Simulation summary

Formula & Space group & System & Functional & Remark & Result & lab value \\
\hline
Fe3Co2Pt2Ni5 & Pmm2 & neutral Ni vacancy (site 2 of 5), 48-atom cell, from the pure elements & r²SCAN & - & ΔEf 2.0 eV & - \\
Mg2AgInS4 & Fmm2, no. 42 & - & r²SCAN & - & onset energy of strong light absorption (abs. coeff. 10/μm) 3.347 eV; reflectivity at 589 nm 17.54 %; refractive index at 589 nm 2.441; extinction coefficient at 589 nm 0.002; refractive index at 193 nm 2.639; extinction coefficient at 193 nm 1.385 & - \\
AlB2-type TaB2 & P6/mmm & O substituting for B, 1 in 16 & GGA-PBEsol & - & average DOS within approximately ±0.4 eV of the Fermi level 0.261 states/eV per atom & - \\
LiLaSn2 & Cmcm & (100) surface, 11.3 Å film & r²SCAN & - & E_surf 0.8 J/m^2 & - \\
CuCoNiS4 & Imma & neutral Cu-on-Ni antisite, 28-atom cell & GGA-PBEsol & - & average DOS within approximately ±0.4 eV of the Fermi level 0.506 states/eV per atom & - \\
gamma-Sr2GeSe4 & - & - & r²SCAN & - & volume per atom 29 Å3/atom & volume = 28.70 Å³/atom (diffraction) \\
InAl4PAs4 & Imm2, no. 44 & neutral P-on-In antisite defect, 50-atom host supercell, chemical potentials taken from the elemental phases & BEEF-vdW & doubtful: it includes the strain energy of another functional's geometry & ΔEf 1.9 eV & - \\
BaMgAgGa & R3m, no. 160 & neutral Xe interstitial, 32-atom host supercell, chemical potentials taken from the elemental phases & BEEF-vdW & doubtful: it includes the strain energy of another functional's geometry & ΔEf 3.2 eV & - \\
rock-salt ZrC & Fm-3m & - & r2SCAN+SOC & - & average DOS within approximately ±0.4 eV of the Fermi level 0.134 states/eV per atom & - \\
Hf2ZrCN2 & Immm, no. 71 & (010) face, 11.4 Å slab & GGA-PBEsol & - & E_surf 1.8 J/m^2 & - \\
TiMo2S6 & Cm, no. 8 & 2D form, 1 monolayer & MS-PBEl & - & valence band maximum below the vacuum level 6.2 eV & - \\
InGa3Se3S & - & Zn substituting for Ga (next to 1 In, 1 S and 2 Se) in a sheet, 1 in 12 & optPBE-vdW & doubtful & valence band maximum below the vacuum level 5.7 eV & - \\